DFT results

With PBEsol, we obtain for ScInGeSiO7 in P1, No. 1 an ε(0) of 11.
With PBEsol, we obtain for In3Al2GaN6 in P31m, No. 157 (remark: doubtful) an ε(0) of 12.
Calculations on NaMgP in Cmc21 with PBEsol (remark: doubtful) yield an ε(0) of 11.
With PBEsol, we obtain for Ga2PAs in Pmc21, No. 26 (remark: doubtful) an ε(0) of 14.
Calculations on SnSi3C4 in P-43m with LDA yield an ε(0) of 11.
With r2SCAN, we obtain for KTlO in C2/m, No. 12 an ε(0) of 10.
Calculations on Be4Te3Se in P-43m, No. 215 with PBEsol yield an ε(0) of 8.
With PBE, we obtain for Li4Zn4As3P in P-43m, No. 215 (remark: doubtful) an ε(0) of 19.
With r2SCAN, we obtain for Li3PSe2S2 in Fmm2, No. 42 an ε(0) of 7.
Calculations on zinc-blende beryllium selenide in F-43m, No. 216 with r2SCAN yield an ε(0) of 7.
Calculations on zinc-blende GaP in F-43m with PBEsol yield an ε(0) of 13. In experiments on GaP (F-43m), the static permittivity is 10.75.
With PBEsol, we obtain for HZO in P-4m2, No. 115 an ε(0) of 56. As measured, Hf0.5Zr0.5O2 (alloy) has a static permittivity of 61 (10 nm film, 1 kHz, zero bias, oxygen-deficient (0.1 s ozone dose), mixed orthorhombic/tetragonal, small-signal capacitance).
Calculations on ScInSi2O7 in C2, No. 5 with PBEsol yield an ε(0) of 10.
Calculations on Mg6SnZnO8 in C2/m with PBE yield an ε(0) of 28.
Calculations on GaAl3As2SbP in Pm with PBEsol (remark: doubtful) yield an ε(0) of 13.
With PBE, we obtain for cadmium metastannate in C2/m, No. 12 (remark: doubtful) an ε(0) of 13.
With PBE+D3(BJ), we obtain for yttrium chloride in C2/m, No. 12 an ε(0) of 6.
With PBE, we obtain for sodium sulfate (V) an ε(0) of 6. When it is measured, the static permittivity is 7.9 (298 K).
Calculations on Ba2ZrTiO6 in P4mm, No. 99 with PBEsol yield an ε(0) of 55.
Calculations on Cs2Pt3S4 in Fmmm, No. 69 with PBEsol yield an ε(0) of 10.
Calculations on K4ZnAsP in R3m with PBE (remark: doubtful) yield an ε(0) of 9.
Calculations on HfSi2N4 in I-42d, No. 122 with PBEsol yield an ε(0) of 22.
With r2SCAN, we obtain for BeZnCdTe3 in Cc an ε(0) of 10.
Calculations on antifluorite lithium sulfide with PBE yield an ε(0) of 8.
Calculations on Cu4OS in P-43m, No. 215 with PBEsol (remark: doubtful) yield an ε(0) of 11.
Calculations on Zr3TiO8 in P-43m, No. 215 with PBE yield an ε(0) of 33.
With PBE, we obtain for antifluorite lithium selenide an ε(0) of 8.
Calculations on ilmenite-type magnesium metagermanate in R-3, No. 148 with PBEsol yield an ε(0) of 11. When MgGeO3 (Pbca) is measured, the static permittivity is 6.8 (polycrystal, microwave dielectric measurement).
With r2SCAN, we obtain for Lu2O3 in R-3c an ε(0) of 14. In the lab, Lu2O3 (cubic, Ia-3) shows a static permittivity of 12.5 (bulk value).
With r2SCAN, we obtain for Th2O2SeS in P4mm an ε(0) of 25.
With PBE, we obtain for geikielite (magnesium titanate) in R-3, No. 148 an ε(0) of 20. In experiments on it, the static permittivity is 16 (microwave circulator material).
Calculations on MgZnTe2 in P3m1, No. 156 with PBEsol (remark: doubtful) yield an ε(0) of 10.